Calculated properties

## γ-CuBr (F-43m)
r2SCAN results
electron effective mass: 0.19 m_0
experiment: electron mass = 0.21 m_e (quoted handbook value)

## cubic BAs (F-43m), +1.5% biaxial strain in the (001) plane
revPBE results
electron effective mass: 0.30 m_0

## trigonal Al3 As1 P2 (P3m1, no. 156)
r2SCAN results
electron effective mass: 0.32 m_0

## rhombohedral K1 Se2 Y1 (R-3m, no. 166), cell parameters taken from KYS2
PBEsol results
electron effective mass: 0.42 m_0

## CaZnC2O6 (R-3)
PBEsol results
electron effective mass: 1.02 m_0

## antifluorite dirubidium selenide
AM05 results
electron effective mass: 0.32 m_0

## tetragonal ordered Mg0.5Zn0.5O (P-4m2, no. 115), +1.6% biaxial (100) strain at constant perpendicular cell length
r2SCAN results
electron effective mass: 0.29 m_0

## aluminium nitride, under biaxial strain of +2% in the (0001) plane
WC results
electron effective mass: 0.29 m_0